Simulation summary

Within HSE06, Al4Ni3Pt [Im-3m] is found to have a ΔE_f of -0.8 eV per atom.
carbon dioxide-III (at 2 GPa) was studied in rVV10 (remark: without LO-TO splitting), where its highest optical phonon frequency at Γ equals 2304 cm⁻¹. Experiment gives CO2 (alpha-CO2 (cubic), Pa-3) a highest zone-centre phonon of 2344 cm⁻¹ (film, 65 K, infrared transmission spectroscopy).
Within MS2, GeC (germanium carbide) [P-4m2] (remark: doubtful: it relaxed to a cell whose proportions differ from the given one's by over 8%) is found to have a DOS within ~0.2 eV of E_F of 0.362 states/eV per atom.
Within PET-OMat-S (machine-learned potential), BiAu3 [I4/mmm] (remark: doubtful: the cell is unstable against strain in DFT) is found to have a C11 of 104.1 GPa, a C12 of 111.6 GPa, a C13 of 86.02 GPa, a C33 of 130.8 GPa and a C44 of 2.79 GPa.
AlGaMn [P42/mmc] was studied in PBEsol, where its C13 equals 56.67 GPa, its C33 equals 315.4 GPa, its C44 equals 79.43 GPa, its maximum local spin moment equals 1.407 μ_B, its Hill-averaged Poisson ratio equals 0.229 and its polycrystalline longitudinal sound velocity equals 6.337 km s⁻¹.
WZr3Ta4 [P4/mmm] was studied in r2SCAN, where its DOS within ~0.2 eV of E_F equals 1.514 states/eV per atom.
Within r²SCAN-L, V6CrGe [Pm-3] (at 6 GPa) is found to have a DOS within ~0.2 eV of E_F of 0.811 states/eV per atom.
InAg2AsSe4 [I-4] was studied in SevenNet-0+D3(BJ) (machine-learned potential), where its V/N equals 27 Å³/atom.
Mn5Ba5O13 [P4/m] was studied in PET-OMat-S (machine-learned potential), where its Voigt–Reuss–Hill shear modulus equals 57.20 GPa, its E_VRH equals 144.0 GPa, its C11 equals 162.1 GPa, its C12 equals 52.56 GPa, its C13 equals 75.72 GPa and its C33 equals 167.6 GPa.
ordered Cd0.75Hg0.25S [Pmm2] was studied in HSE06, where its effective mass of electrons equals 0.14 m₀.
h-tungsten trioxide [P6/mmm] was studied in SOGGA, where its effective mass of electrons equals 0.24 m₀. Experiment gives WO3 (P21/c) an electron mass of 0.9 m_e (298 K, approximate value).
Within MACE-MPA-0 (machine-learned potential), NiCr4InSe8 [F-43m] is found to have a V/N of 21 Å³/atom.
Within PBEsol, PdNi2Si6 [I4/mmm] is found to have a calculated band gap E_g of 0.0 eV.
Within LDA, Pd2SrO6 [P-31m] is found to have a DOS within ~0.2 eV of E_F of 1.096 states/eV per atom.
GaIn5P4Sb2 [Cm] (-0.8% biaxial strain in the (001) plane) was studied in r2SCAN, where its V/N equals 27 Å³/atom.
LiH2I [P21/m] was studied in rev-vdW-DF2, where its V/N equals 20 Å³/atom.
VTiSTe3 [P3m1] was studied in rVV10, where its magnetization M equals 0.2 μB/atom.
Ti3Se5Te [R3] (on the lattice of Hf3Se5Te) was studied in PBEsol+DMFT, where its largest persistent d-electron local moment in the paramagnet equals 0.059 μ_B and its maximum instantaneous local moment of a d shell equals 1.449 μ_B.
Within r²SCAN+D3(BJ), ordered Hf0.5Ti0.5S2 [C2/m] is found to have a ΔE_f of -1.7 eV per atom.
Sc3Pd4Zn2 [C2/m] was studied in PET-OMat-S (machine-learned potential), where its Voigt–Reuss–Hill shear modulus equals 28.62 GPa, its E_VRH equals 78.42 GPa, its Hill-averaged Poisson ratio equals 0.370, its polycrystalline longitudinal sound velocity equals 4.334 km s⁻¹, its polycrystalline transverse sound velocity equals 1.970 km s⁻¹ and its Debye temperature Θ_D from the average sound velocity equals 255.7 K.
LuCsCl2Br2 [R3m] (at 1 GPa) was studied in r2SCAN (remark: doubtful), where its effective mass of electrons equals 1.66 m₀.
Within vdW-DF-cx, 211 MAX phase vanadium aluminum carbide (remark: doubtful: it includes the strain energy of another functional's geometry) is found to have a ΔE_f of -0.6 eV per atom. When it is measured, the formation enthalpy is -188.3 kJ/mol, or -0.4879 eV/atom (298 K, from measured equilibrium temperature).
Sr3Ge2O7 [I4/mmm] (-3% uniaxial strain along [110]) was studied in r2SCAN, where its V/N equals 12 Å³/atom.
Pd2Pt5Cd [I4/mmm] was studied in r²SCAN+D3(BJ), where its DOS within ~0.2 eV of E_F equals 1.087 states/eV per atom.